KRb2SbF6 (space group Fm-3m, #225) / AFQMC on cohesion (with the RPA's size correction) / cohesive energy from auxiliary-field quantum Monte Carlo 3.771 eV per atom / proportion of the cohesion energy arising from correlation effects 38 %
Cu3AsSe4 (space group Pmn21), (010) surface / r2SCAN meta-GGA / surface energy γ 0.24 J/m²
Ti2N2F (space group I4/mmm, #139) / r2SCAN meta-GGA / crystallographic density D_x 4.51 g/cm³ / decomposition energy (negative if stable) -27 meV per atom / atomisation energy per atom 6.29 eV per atom / total density of states (TDOS) at E_F 0.39 per eV per atom
Ba3Sn2 intermetallic (space group P43212, #96) / r2SCAN meta-GGA / average volume per atom 40.2 A^3/atom
AuAsO4 (space group C2/c, #15) / r2SCAN meta-GGA / ΔE_f -0.81 eV per atom
niobium cobalt silicide (Nb4CoSi) (space group P4/mcc, #124), (001)-oriented surface, no spin / DFT (PBEsol) / surface energy γ 2.80 J/m²
Bi4As2Se3 (space group P-3m1, #164) / HSE06 hybrid DFT / theoretical electronic band gap 0.44 eV
thortveitite-type Mn2P2O7 (space group C2/m) / r²SCAN+U / theoretical E_g^dir 4.32 eV
YFe4Ge2 (space group P42/mnm) / r2SCAN meta-GGA / ΔE_f -0.27 eV per atom
zirconium nickel antimonide (ZrNiSb) (space group Pnma, #62) / r2SCAN meta-GGA / ΔE_f -0.69 eV per atom
R-phase bismuth ferrite / r²SCAN+U / magnetic moment 0.00 μB/atom; vs experiment: BiFeO3 (perovskite): saturation moment per atom = 0.01 μB (in a saturating field, 5 K, weak ferromagnetism of canted antiferromagnet, epitaxial film, SQUID magnetometry)
ErBO3 (space group C2/c) / HSE06 hybrid DFT (remark: 4f levels left out) / theoretical E_g^dir 7.45 eV
Fe7Al12 intermetallic (space group P-1, #2) / r²SCAN+DMFT at 600 K with a fixed double counting / minimum of the magnetic-ion character at the VBM and at the CBM (DMFT, 0 if gapless or if the gap is set by a wide band) 0.00 % / site-averaged persistent magnetic moment μ_Fe in DMFT 0.65 μ_B
calcium hydride (space group Fm-3m, #225) / r2SCAN meta-GGA / average volume per atom 13.2 A^3/atom; vs experiment: CaH2 (Pnma): volume = 12.23 Å³/atom (293 K, diffraction)
NiCuAl intermetallic (space group Cmcm, #63), (131)-oriented surface, no spin / r2SCAN meta-GGA / work function φ 4.88 eV
Zn2SiTe4 (space group I-42m, #121) / DD-RSH-CAM with spin-orbit coupling / theoretical electronic band gap 1.81 eV